Simulation summary

lanthanum cobalt palladium phosphide LaCoPdP<sub>2</sub>, film, in (110) orientation,, about 8 Å thick ({100} on the underlying tetragonal axes), with Ru for the outermost Co; LDA (VWN); calculated VBM–CBM gap: 0.00 eV
cadmium tin oxide CdSnO<sub>3</sub> (space group P2<sub>1</sub>/m, no. 11), (010) facet, 11.4 Å film; DFT-LDA; calculated VBM–CBM gap: 0.73 eV; vs measured: bulk CdSnO3 (Pnma): band gap = 3.0 eV (powder)
intermetallic Ta<sub>3</sub>In (space group P4/mmm, no. 123), (110) facet, 4.8 Å film; SG4; calculated VBM–CBM gap: 0.00 eV
scandium aluminum nitride ScAlN<sub>2</sub> (space group P3m1, no. 156); DFT (PBEsol); calculated VBM–CBM gap: 3.08 eV
indium gallium sulfide InGaS<sub>2</sub> (space group P6<sub>3</sub>mc, no. 186), atomically thin sheet, 3 layers; HSE06@PBE; calculated VBM–CBM gap: 1.95 eV
tantalum ruthenium germanide TaRu<sub>2</sub>Ge, film, in (100) orientation,, about 8 Å thick (on the ordered crystal's own axes), with Cu for the outermost Ru; hybrid DFT (HSE06); calculated VBM–CBM gap: 0.00 eV
ZrGe2O6, (10-11) film, about 12 Å thick (on the ordered crystal's own axes), with S for the outermost O; HSEsol+SOC; calculated VBM–CBM gap: 3.77 eV
intermetallic TaMo (space group P4/nmm, no. 129), (100) facet, 4.8 Å film; HSE12s; calculated VBM–CBM gap: 0.00 eV
MoSSe (space group Pmma, no. 51); DFT-LDA; calculated VBM–CBM gap: 0.83 eV; vs measured: MoSSe (P3m1): optical gap = 1.78 eV (film, 1 layer, 0 K, photoluminescence of the neutral exciton)
Al<sub>4</sub>In<sub>4</sub>AsP<sub>5</sub>Sb<sub>2</sub> (space group P1, no. 1); hybrid DFT (HSE06); calculated VBM–CBM gap: 0.97 eV
intermetallic Ca<sub>2</sub>Pd<sub>6</sub>Ga (space group C2/m, no. 12), (001) facet, 11.7 Å film; r2SCAN+D3(BJ)-ATM; calculated VBM–CBM gap: 0.00 eV
chromium nitride Cr<sub>4</sub>N (space group Fdd2, no. 43), (010) facet, 6.9 Å film; hybrid DFT (HSE06); calculated VBM–CBM gap: 0.00 eV
intermetallic Rh<sub>2</sub>Cu<sub>5</sub> (space group C2/c, no. 15), (100) facet, 11.4 Å film; HSEsol; calculated VBM–CBM gap: 0.00 eV
HfTiAuCu (space group P4mm), (110) surface, 9.3 Å film; DFT-LDA; calculated VBM–CBM gap: 0.00 eV
calcium silver bismuth antimonide Ca<sub>4</sub>Ag<sub>16</sub>BiSb<sub>3</sub> (space group P-43m, no. 215); hybrid DFT (HSE06); calculated VBM–CBM gap: 0.00 eV
zirconium oxide Zr<sub>3</sub>O<sub>2</sub>, film, in (10-11) orientation,, about 12 Å thick, with Ti for the outermost Zr; DFT (r2SCAN); calculated VBM–CBM gap: 0.00 eV